Calculated properties

Q: What does WC give for delta′-NbN (-1% biaxial strain in the (0001) plane)?
A: The density of electronic states g(E) within roughly 0.2 eV on either side of the Fermi level is 0.190 states/eV per atom and the average vF is 4.655 10⁵ m/s.

Task: estimate the vdW-DF2 result for fcc La (space group Fm3̄m, No. 225).
Answer: density of electronic states g(E) within roughly 0.2 eV on either side of the Fermi level 2.033 states/eV per atom and average vF 3.455 10⁵ m/s

Q: What does r2SCAN give for RuAgPt₂ (space group P3m1, No. 156)?
A: The density of electronic states g(E) within roughly 0.2 eV on either side of the Fermi level is 1.104 states/eV per atom, the average vF is 3.293 10⁵ m/s, the VRH shear modulus G is 66.34 GPa, the VRH Young's modulus is 180.8 GPa, the elastic stiffness coefficient c11 is 374.5 GPa and the elastic stiffness coefficient c12 is 172.9 GPa.

Task: estimate the LDA result for ε-HfH₂.
Answer: density of electronic states g(E) within roughly 0.2 eV on either side of the Fermi level 0.167 states/eV per atom, orientationally averaged unscreened plasma frequency 4.024 eV, unscreened plasma energy in the basal plane 3.975 eV, intraband plasma energy for polarisation parallel to the c axis 4.119 eV, direction-averaged ρλ 18.87 10⁻¹⁶ Ω m² and ρλ perpendicular to the c-axis 19.42 10⁻¹⁶ Ω m²

Q: What does PBE+rVV10L give for MgCu2-type ZrV₂?
A: The density of electronic states g(E) within roughly 0.2 eV on either side of the Fermi level is 2.031 states/eV per atom.

Q: What does PBEsol give for WSiC₂ (space group R3m, No. 160)?
A: The density of electronic states g(E) within roughly 0.2 eV on either side of the Fermi level is 0.395 states/eV per atom, the average vF is 3.445 10⁵ m/s, the VRH shear modulus G is 114.8 GPa, the VRH Young's modulus is 295.9 GPa, the elastic stiffness coefficient c11 is 429.6 GPa and the elastic stiffness coefficient c12 is 139.5 GPa.

Q: What does PBE give for Nb₂CSi (space group P6̄m2, No. 187) (on the lattice of W2CSi)?
A: The density of electronic states g(E) within roughly 0.2 eV on either side of the Fermi level is 0.539 states/eV per atom and the average vF is 2.846 10⁵ m/s.

Task: estimate the PBE result for bcc Mo (+2.25% shear strain between [110] and [001]).
Answer: density of electronic states g(E) within roughly 0.2 eV on either side of the Fermi level 0.633 states/eV per atom, average vF 7.816 10⁵ m/s, orientationally averaged unscreened plasma frequency 8.586 eV, direction-averaged ρλ 6.019 10⁻¹⁶ Ω m², elastic strain energy 2.695 meV per atom and shear stress σs 2.450 GPa
In the lab, Mo (Im-3m) shows a product of resistivity and mean free path of 7.7 10⁻¹⁶ Ω m² (film, 295 K, by Fuchs' model, Fuchs-Sondheimer fit of resistivity against thickness). In the lab, unstrained Mo (Im-3m) shows a plasma energy of 5.78 eV (from infrared Drude fit, optical).

Task: estimate the PBEsol result for TiAlN₂ (space group P4/nmm, No. 129) (on the lattice of ScAlN2).
Answer: density of electronic states g(E) within roughly 0.2 eV on either side of the Fermi level 0.238 states/eV per atom

Task: estimate the PBE result for CsCl-type SrCd (+3.38% shear strain between [001] and [110]).
Answer: density of electronic states g(E) within roughly 0.2 eV on either side of the Fermi level 0.685 states/eV per atom and average vF 5.742 10⁵ m/s

Q: What does PBEsol give for AgCu₂Ge (space group Fm3̄m, No. 225)?
A: The density of electronic states g(E) within roughly 0.2 eV on either side of the Fermi level is 0.234 states/eV per atom, the average vF is 9.952 10⁵ m/s, the elastic stiffness coefficient c11 is 125.2 GPa, the elastic stiffness coefficient c12 is 125.0 GPa and the elastic stiffness coefficient c44 is 30.79 GPa.

Task: estimate the PBEsol result for AlB2-type ZrB2 (space group P6/mmm).
Answer: density of electronic states g(E) within roughly 0.2 eV on either side of the Fermi level 0.102 states/eV per atom, orientationally averaged unscreened plasma frequency 4.420 eV, unscreened plasma energy in the basal plane 4.496 eV, intraband plasma energy for polarisation parallel to the c axis 4.263 eV, direction-averaged ρλ 23.08 10⁻¹⁶ Ω m² and ρλ perpendicular to the c-axis 22.20 10⁻¹⁶ Ω m²

Q: What does LDA give for YTe (space group P6̄m2, No. 187)?
A: The density of electronic states g(E) within roughly 0.2 eV on either side of the Fermi level is 1.335 states/eV per atom and the average vF is 2.688 10⁵ m/s.

Q: What does LDA give for NiTe (space group P63/mmc) (on the lattice of PdTe) (remark: doubtful)?
A: The density of electronic states g(E) within roughly 0.2 eV on either side of the Fermi level is 0.672 states/eV per atom.

Task: estimate the PBEsol result for face-centered cubic Pd (at 5 GPa).
Answer: density of electronic states g(E) within roughly 0.2 eV on either side of the Fermi level 2.081 states/eV per atom, average vF 3.054 10⁵ m/s, orientationally averaged unscreened plasma frequency 7.646 eV and direction-averaged ρλ 3.978 10⁻¹⁶ Ω m²
Measurements on Pd (Fm-3m) at ambient pressure find a plasma energy of 5.46 eV (Drude fit by eye to infrared optical constants).

Task: estimate the vdW-DF-C09 result for CaSi2 (space group I41/amd).
Answer: density of electronic states g(E) within roughly 0.2 eV on either side of the Fermi level 0.264 states/eV per atom and total energy with respect to the R3̄m structure 3.77 meV per atom

Task: estimate the PBEsol result for alpha-Sn (space group Fd3̄m, No. 227) (-1% biaxial strain in the (001) plane).
Answer: density of electronic states g(E) within roughly 0.2 eV on either side of the Fermi level 0.065 states/eV per atom, VRH shear modulus G 21.89 GPa, VRH Young's modulus 56.39 GPa, Voigt-Reuss-Hill Poisson ratio ν_VRH 0.288, polycrystalline longitudinal elastic wave velocity vl 3.585 km s⁻¹ and speed of sound (shear waves, polycrystal) 1.957 km s⁻¹
Measurements on unstrained Sn (I41/amd) find a Young's modulus of 50 GPa and a longitudinal speed of sound of 3380 m/s, or 3.38 km/s (293 K). Measurements on unstrained Sn (beta (white tin), I41/amd) find a Poisson's ratio of 0.33. Measurements on unstrained Sn (β, I41/amd) find a shear modulus of 18.4 GPa (293 K). Measurements on unstrained Sn (β-Sn (white), I41/amd) find a transverse speed of sound of 1650 m/s (293 K).

Task: estimate the rSCAN result for TiNbN2 (space group P-6m2).
Answer: density of electronic states g(E) within roughly 0.2 eV on either side of the Fermi level 0.610 states/eV per atom and average vF 2.379 10⁵ m/s

Task: estimate the LDA result for VZn₃ (space group Pm3̄m, No. 221) (at 8 GPa).
Answer: density of electronic states g(E) within roughly 0.2 eV on either side of the Fermi level 0.424 states/eV per atom and average vF 4.017 10⁵ m/s

Task: estimate the PBEsol result for Au5Sn (space group R32) (+0.8% uniaxial strain along [0001]).
Answer: density of electronic states g(E) within roughly 0.2 eV on either side of the Fermi level 0.249 states/eV per atom, orientationally averaged unscreened plasma frequency 6.121 eV, unscreened plasma energy in the basal plane 6.500 eV, intraband plasma energy for polarisation parallel to the c axis 5.280 eV, direction-averaged ρλ 13.08 10⁻¹⁶ Ω m² and ρλ perpendicular to the c-axis 11.47 10⁻¹⁶ Ω m²

Q: What does r2SCAN+SOC give for MoGeC₂ (space group R3m, No. 160) (on the lattice of MoSiC2)?
A: The density of electronic states g(E) within roughly 0.2 eV on either side of the Fermi level is 0.319 states/eV per atom and the average vF is 3.614 10⁵ m/s.

Task: estimate the LDA result for TaNbN₂ (space group P3̄m1, No. 164).
Answer: density of electronic states g(E) within roughly 0.2 eV on either side of the Fermi level 0.187 states/eV per atom

Task: estimate the LAK result for NbSiC₂ (space group P6₃mc, No. 186).
Answer: density of electronic states g(E) within roughly 0.2 eV on either side of the Fermi level 0.415 states/eV per atom

Q: What does LDA give for SbI (space group P6₃/mmc, No. 194)?
A: The density of electronic states g(E) within roughly 0.2 eV on either side of the Fermi level is 0.535 states/eV per atom.

Task: estimate the LDA result for MoTiC₂ (space group P3̄m1, No. 164).
Answer: density of electronic states g(E) within roughly 0.2 eV on either side of the Fermi level 0.505 states/eV per atom and average vF 3.081 10⁵ m/s

Q: What does PBE give for AlHfC₂ (space group P6̄m2, No. 187)?
A: The density of electronic states g(E) within roughly 0.2 eV on either side of the Fermi level is 0.649 states/eV per atom and the average vF is 3.891 10⁵ m/s.

Q: What does PBEsol give for Os (space group P6₃/mmc, No. 194) (at 1.5 GPa)?
A: The density of electronic states g(E) within roughly 0.2 eV on either side of the Fermi level is 0.570 states/eV per atom, the average vF is 8.023 10⁵ m/s, the orientationally averaged unscreened plasma frequency is 8.607 eV, the unscreened plasma energy in the basal plane is 8.108 eV, the intraband plasma energy for polarisation parallel to the c axis is 9.527 eV and the direction-averaged ρλ is 5.491 10⁻¹⁶ Ω m².

Q: What does PBEsol give for In2Ni (space group I4/mcm) (on the lattice of Zr2Ni) (remark: doubtful)?
A: The density of electronic states g(E) within roughly 0.2 eV on either side of the Fermi level is 0.445 states/eV per atom.

Q: What does r2SCAN give for Hf₃VN₄ (space group P4/mmm, No. 123)?
A: The density of electronic states g(E) within roughly 0.2 eV on either side of the Fermi level is 0.312 states/eV per atom and the spin polarisation near the Fermi level is 29.41 %.

Q: What does r2SCAN give for RuIrCuPt (space group P4mm)?
A: The density of electronic states g(E) within roughly 0.2 eV on either side of the Fermi level is 0.672 states/eV per atom, the VRH shear modulus G is 141.2 GPa, the VRH Young's modulus is 360.4 GPa, the elastic stiffness coefficient c11 is 533.7 GPa, the elastic stiffness coefficient c12 is 123.1 GPa and the elastic stiffness coefficient c13 is 193.3 GPa.

Q: What does PBEsol give for TiTa₃Al₂C₂ (space group P3m1, No. 156)?
A: The density of electronic states g(E) within roughly 0.2 eV on either side of the Fermi level is 0.340 states/eV per atom, the VRH shear modulus G is 129.5 GPa, the VRH Young's modulus is 317.1 GPa, the elastic stiffness coefficient c11 is 355.9 GPa, the elastic stiffness coefficient c12 is 115.0 GPa and the elastic stiffness coefficient c13 is 114.2 GPa.

Task: estimate the PBE result for NbRuGa₂ (space group I4̄m2, No. 119).
Answer: density of electronic states g(E) within roughly 0.2 eV on either side of the Fermi level 0.523 states/eV per atom and average vF 3.908 10⁵ m/s